| Formula | Symmetry | System | Theory | Remark | Result | experiment |
|---|---|---|---|---|---|---|
| tetragonal CaC4O4 (calcium squarate) | I41/amd | - | HSE06 | - | cell length a 6.929 Å; unit-cell edge length c 10.23 Å | a = 6.878, c = 10.201 Å (SrADC type, tetragonal, 300 K, X-ray diffraction) |
| cubic ordered W0.25Mo0.75 | Fm-3m | substitutional manganese impurity at the molybdenum site (next to 8 Mo), 1/24 substitution | HSE06 | doubtful: the moment doesn't fit the electron count, so bands are partly filled on this k-mesh | M_tot per cell 2.75 μB; highest spin magnetic moment among all atomic sites 3.857 μB | - |
| tetragonal Zr2Si (dizirconium silicide) | I4/mcm | substitutional lead impurity at the silicon site, 1/8 substitution | r2SCAN+SOC | - | ΔE_sub 2.01 eV | - |
| CaZnAsCl | - | substitutional sulfur impurity at the chlorine site in a sheet, 1/8 substitution | LDA | doubtful | electron work function 5.54 eV | - |
| TiPd2Sn | - | film, in (110) orientation,, thickness ≈ 9 Å, Pt substituted for the outermost Pd | PBEsol | - | mean distance to the closest neighbouring atom 2.664 Å; distance between the outermost atomic planes 7.231 Å; minimum distance d_min from a substitution site to any atom in the rest of the slab 2.607 Å | - |
| orthorhombic ordered Hg0.25Zn0.75S0.25Te0.75 | Amm2 | - | PBEsol | - | E_form -0.38 eV/atom | - |
| tetragonal ordered Zr0.5Ti0.5CuSi2 | P4mm | neutral antisite copper on the zirconium sublattice, simulation box of 32 atoms | BLYP | - | density of states N(E) averaged over approximately EF ± 0.4 eV 0.376 states/eV per atom | - |
| tetragonal Pd7Au6Sn3 | P4/mmm | neutral tin monovacancy (next to 12 Pd), simulation box of 32 atoms | r2SCAN | - | density of states N(E) averaged over approximately EF ± 0.4 eV 0.397 states/eV per atom | - |
| orthorhombic ordered Cs0.5Rb0.5CdSb0.5As0.5 | Imm2 | - | r2SCAN+SOC | - | ΔH_mix relative to CsRbCd2Sb2 (P4mm) and CsRbCd2As2 (P4mm) 10.51 meV/atom | - |
| La2ZnGe | Fm-3m | neutral La vacancy, 32-atom cell | vdW-DF2 | doubtful: the average over energy may be far from the value at the Fermi level itself, and can even change the other way | density of states N(E) averaged over approximately EF ± 0.4 eV 0.798 states/eV per atom | - |
| tetragonal Tl2ZnF4 | I4/mmm | (100) face, 6.2 Å slab | EV93 | - | VBM depth below vacuum 5.22 eV | - |
| monoclinic V2Pd5 | C2/c | (001) face, 3.5 Å slab | PBEsol+DMFT | - | largest persistent d-electron local moment in the paramagnet 2.355 μB; maximum instantaneous local moment of a d shell 2.792 μB | - |
| orthorhombic Ta2Nb2W5 | Immm | - | PBEsol | - | E_form -0.07 eV/atom | - |
| tetragonal SnGe4C | I-4m2 | (100) face, slab thickness 7.6 Å, H-passivated | rMS-RPBEl | - | density of states N(E) averaged over approximately EF ± 0.2 eV 0.047 states/eV per atom | - |
| monoclinic HfTi2VO8 | Cm | neutral titanium monovacancy (6-fold site), simulation box of 36 atoms | SOGGA11 | - | theoretical HOMO-LUMO gap 0.616 eV | - |
| monoclinic TiTaO4 | P2/c | (001) face, 10.0 Å slab | HSE06 | - | theoretical Eg 1.85 eV | - |